Calculated properties

| formula | symmetry | system | theory | remark | result | experimental value |
|---|---|---|---|---|---|---|
| FeAlTiO₅ | #36 | - | a learned potential, on slabs that it relaxed and DFT didn't | - | weighted surface energy ⟨γ⟩ from the Wulff construction (slabs optimised with an ML potential, not with DFT) 1.18 J/m2; percentage area of the dominant form in the equilibrium habit, from slabs optimised with a machine-learned interatomic potential and not DFT 46 %; equilibrium morphology flatness from MLFF-optimised slabs without DFT re-optimisation 1.01; equilibrium morphology elongation (slabs optimised with an ML potential, not with DFT) 1.05; Wulff shape sphericity (MLIP-relaxed slabs, no DFT relaxation) 0.87 | - |
| ZrTiInN | P-3m1 | - | r2SCAN | - | net magnetization 0.00 μB/atom | - |
| Ni₄FeS₄ (103) surface | #121 | - | r2SCAN | - | surface energy γ 0.66 J/m2 | - |
| SnNbO4 | Cm | N on O's site | r2SCAN, against HSE06's band edges | - | donor depth below Ec 0.79 eV; trap depth of the deepest defect level, relative to the nearest band edge 0.79 eV; dopant acceptor ionization energy EA − EV 1.11 eV | - |
| TlAuO₂ | #166 | - | r2SCAN+rVV10 | - | volume per atom 16.1 Å³/atom | - |
| Ba₃RhZn₃ | #63 | - | r2SCAN | - | ρ_calc 5.18 g/cm3; formation energy with respect to competing phases 36 meV/atom; E_coh 2.55 eV per atom; density of states at the Fermi level 0.92 per eV per atom | - |
| Cu₂ZnSiTeSe₃ | #8 | - | r2SCAN | - | ΔEf -0.41 eV per atom | - |
| GdRh | Pm-3m | - | r2SCAN | - | average vacancy-set energy 1.50 eV | - |
| Ba₄In₂Te₂Se₅ | #127 | - | G₀W₀@r2SCAN (with r2SCAN's spin-orbit coupling added) | - | lowest direct bandgap relative to the fundamental bandgap (one-shot GW with spin-orbit interaction) 0.02 eV | - |
| Co₂MnGe | #123 | - | r2SCAN | - | shear modulus 104 GPa; modulus of elasticity in tension 267 GPa | - |
| Y16Mo15PoO48 | P-1 | - | r2SCAN+U | - | shear modulus 70 GPa; modulus of elasticity in tension 185 GPa | - |
| Ba₆Ga₂O₈(O₂) | #87 | - | HSE06 | - | computed band-gap energy 4.21 eV | - |
| LiNi₄Cu₇ | #99 | - | r2SCAN | - | volume per atom 11.1 Å³/atom | - |
| HoOF | R-3m | (0001) surface | r2SCAN+rVV10 | 4f levels left out | electron affinity (semilocal DFT) 1.43 eV; ionization potential (semilocal DFT) 7.00 eV | - |
| YGa6 | P4/nbm | (100) surface | r2SCAN | - | surface energy γ 0.80 J/m2 | - |
| Nb3Ir | Pm-3n | (111) surface | r2SCAN+rVV10 | - | surface energy γ 3.18 J/m2 | - |
| Zr₃SiO₈ | #121 | - | derived from HSE06, and from the study of self-trapping (r2SCAN, with the carrier's self-interaction removed), with any spin-orbit correction | - | computed bandgap with any SOC correction, minus the depth of the hole polaron level 4.26 eV | - |
| Na₃CrF₆ | #14 | - | r2SCAN+U | - | computed band-gap energy 4.23 eV | - |
| ZnRuO4 | P2/c | - | r2SCAN | - | bulk modulus B 162 GPa | - |
| CuAl2-type Ta2Ni | I4/mcm | (312) surface, no spin | r2SCAN | - | surface energy γ 2.93 J/m2 | - |
| VTeS | C2/m | - | r2SCAN+rVV10 | - | volume per atom 21.7 Å³/atom | - |
| Hf₂AuAl₃ (011̄2) surface | #166 | - | r2SCAN | - | surface energy γ 1.95 J/m2 | - |
| RuBe₂Zn | #123 | - | r2SCAN | - | ΔEf -0.26 eV per atom | - |
| CaGdMg₂ | #123 | - | r2SCAN+rVV10 | - | maximum local moment m_max 7.56 μ_B; saturation magnetic polarisation Js 0.00 T; unsigned degree of spin polarisation at EF 0.00 %; lowest energy among non-FM spin configurations, referenced to FM -35 meV per magnetic atom | - |
| AlN | #216 | - | r2SCAN+rVV10 | - | shear modulus 132 GPa; modulus of elasticity in tension 327 GPa | AlN (P63mc): shear modulus = 127 GPa (ceramic, hot pressed, 1% porosity), Young's modulus = 345 GPa (298 K) |
| CaMg₂Bi₂ | #164 | - | r2SCAN+rVV10 | - | ΔEf -0.70 eV per atom | - |
| α-MnS | - | - | r2SCAN+U+rVV10 | - | volume per atom 17.6 Å³/atom | volume = 17.82 Å³/atom (diffraction) |
| CsNi₂Se₂ | #139 | - | r2SCAN+rVV10 | - | ρ_calc 6.13 g/cm3; E_coh 3.85 eV per atom; density of states at the Fermi level 0.671 per eV per atom | - |
| CaPb₇Ti₁₂O₃₂ (112̄) surface | #8 | - | r2SCAN+rVV10 | - | surface energy γ 0.67 J/m2 | - |
| ScIrO₄ | #14 | - | r2SCAN | - | ρ_calc 7.46 g/cm3; formation energy with respect to competing phases 29 meV/atom; E_coh 5.81 eV per atom | - |
| Ba2Zn3Si | Fmmm | (110) surface | r2SCAN | - | work function 2.34 eV | - |
| Er₅Si₃ (0001) surface | #193 | - | r2SCAN | - | surface energy γ 1.29 J/m2 | - |